Computed values

* monoclinic Br4CaRb2 (#12): r2SCANh theoretical largest energy gap near the Fermi level 5.475 eV, theoretical energy of the lowest unoccupied state relative to the highest occupied state 5.475 eV
* orthorhombic ClH2LuO2 (#62), sulfur substitutional on chlorine (S(Cl)), 1 in every 8 substituted: PBEsol+D3(BJ) theoretical largest energy gap near the Fermi level 3.344 eV, theoretical energy of the lowest unoccupied state relative to the highest occupied state 0.159 eV
* rhombohedral Ag3K3Sb2 (#166), neutral silver monovacancy (V(Ag)), 32-atom supercell: DFT (LDA) theoretical largest energy gap near the Fermi level 0.734 eV, theoretical energy of the lowest unoccupied state relative to the highest occupied state 0.000 eV
* Ga3Al4P2As5 (R3m): r2SCAN+rVV10 theoretical largest energy gap near the Fermi level 1.353 eV, theoretical energy of the lowest unoccupied state relative to the highest occupied state 1.353 eV
* In4TeS3 (Pm), Se substituting for Te, 1 in 4: DFT-r2SCAN theoretical largest energy gap near the Fermi level 1.448 eV, theoretical energy of the lowest unoccupied state relative to the highest occupied state 1.448 eV
* Ag2In2SiS6 (Cc), Ga substituting for Si, 1 in 4: SG4 theoretical largest energy gap near the Fermi level 0.923 eV, theoretical energy of the lowest unoccupied state relative to the highest occupied state 0.000 eV [measured: undoped Ag2In2SiS6 (Cc): optical gap 2.06 eV (single crystal, 200 K)]
* α-O5V2, gold substitutional on vanadium (Au(V)), 1 in every 8 substituted: PBE0 (remark: doubtful) theoretical largest energy gap near the Fermi level 1.667 eV [measured: undoped O5V2 (orthorhombic layered (Pmmn)): optical gap 2.3 eV (single crystal, 300 K, transmission EELS)]
* MgC2 (P42/mnm): WC theoretical largest energy gap near the Fermi level 2.367 eV, theoretical energy of the lowest unoccupied state relative to the highest occupied state 2.367 eV
* trigonal CdGeO6Te (#149), neutral oxygen monovacancy (V(O)), 27-atom supercell: DFT-HSE06 theoretical largest energy gap near the Fermi level 2.928 eV, theoretical energy of the lowest unoccupied state relative to the highest occupied state 2.928 eV
* monoclinic ordered Ga0.6Al0.4Sb (#5), germanium substitutional on aluminum (Ge(Al)), 1 in every 8 substituted: DFT-HSE06 theoretical largest energy gap near the Fermi level 0.896 eV, theoretical energy of the lowest unoccupied state relative to the highest occupied state 0.000 eV [measured: Ga0.6Al0.4Sb (alloy, F-43m): band gap 1.16 eV (300 K, cast ingot, p-type 8.6e17 to 2.8e18 cm-3, optical)]
* monoclinic C8Si5Ti3 (#8), phosphorus substitutional on silicon (P(Si)) (site 5 of 5), 1 in every 10 substituted: WC theoretical largest energy gap near the Fermi level 1.001 eV, theoretical energy of the lowest unoccupied state relative to the highest occupied state 0.000 eV
* orthorhombic Ca2Ga2O5 (#46), sulfur substitutional on oxygen (S(O)) (6-fold site), 1 in every 20 substituted: DD-r2SCANH theoretical largest energy gap near the Fermi level 4.636 eV, theoretical energy of the lowest unoccupied state relative to the highest occupied state 4.636 eV
* monoclinic Ga2O3: SCAN+rVV10 theoretical largest energy gap near the Fermi level 2.870 eV, theoretical energy of the lowest unoccupied state relative to the highest occupied state 2.870 eV [measured: band gap 4.9 eV (direct)]
* trigonal Cd2MgSe6Zn3 (#156), neutral selenium monovacancy (V(Se)) (site 2 of 6), 36-atom supercell: DFT-HSE06 theoretical largest energy gap near the Fermi level 2.105 eV, theoretical energy of the lowest unoccupied state relative to the highest occupied state 2.105 eV
* hexagonal delafossite CuO2Sc: r2SCAN+rVV10 theoretical largest energy gap near the Fermi level 2.553 eV, theoretical energy of the lowest unoccupied state relative to the highest occupied state 2.553 eV [measured: CuO2Sc (phase not stated): optical gap 3.3 eV]
* monoclinic Al2Ga6NP7 (#6), neutral gallium monovacancy (V(Ga)) (site 6 of 6), 32-atom supercell: DFT-HSE06 theoretical largest energy gap near the Fermi level 1.217 eV, theoretical energy of the lowest unoccupied state relative to the highest occupied state 0.000 eV
* orthorhombic ordered In0.25Al0.75N (#65), cadmium substitutional on indium (Cd(In)), 1 in every 4 substituted: DFT-HSE06 (remark: doubtful: the k-mesh, or the interpolation on it, may be too coarse) theoretical largest energy gap near the Fermi level 3.214 eV, net spin magnetization integrated over the cell 1 μ_B, largest single-site spin moment (m_max) 0.125 μ_B
* monoclinic ordered In0.375Ga0.625N (#6): DD-PBE0 theoretical largest energy gap near the Fermi level 1.593 eV, theoretical energy of the lowest unoccupied state relative to the highest occupied state 1.593 eV
* GeO6Pd2, neutral oxygen monovacancy (V(O)) (next to 2 Ge and 1 Pd) in a sheet, 27-atom supercell: DFT-r2SCAN theoretical largest energy gap near the Fermi level 0.624 eV, theoretical energy of the lowest unoccupied state relative to the highest occupied state 0.624 eV
* Al7SiP6As2 (Imm2), middle pair: LAK theoretical largest energy gap near the Fermi level 2.034 eV, theoretical energy of the lowest unoccupied state relative to the highest occupied state 0.000 eV
* monoclinic CdMg3O8Zn4 (#5), aluminum substitutional on zinc (Al(Zn)) (site 2 of 3), x_Al = 12.5%: r2SCAN+D3(BJ)-ATM theoretical largest energy gap near the Fermi level 2.008 eV, theoretical energy of the lowest unoccupied state relative to the highest occupied state 0.000 eV
* ilmenite CdO3Sn (#148), copper substitutional on tin (Cu(Sn)), 1 in every 8 substituted: DFT-PBEsol (remark: doubtful) theoretical largest energy gap near the Fermi level 0.480 eV [measured: undoped CdO3Sn (ilmenite, R-3): band gap 3.07 eV]
* Na2Ga2O2SSe (Pm), neutral Se vacancy, 32-atom cell: DFT (LDA) theoretical largest energy gap near the Fermi level 1.898 eV, theoretical energy of the lowest unoccupied state relative to the highest occupied state 1.898 eV
* In3Al3B2N8 (Cmm2): DFT-HSE06 theoretical largest energy gap near the Fermi level 2.281 eV, theoretical energy of the lowest unoccupied state relative to the highest occupied state 2.281 eV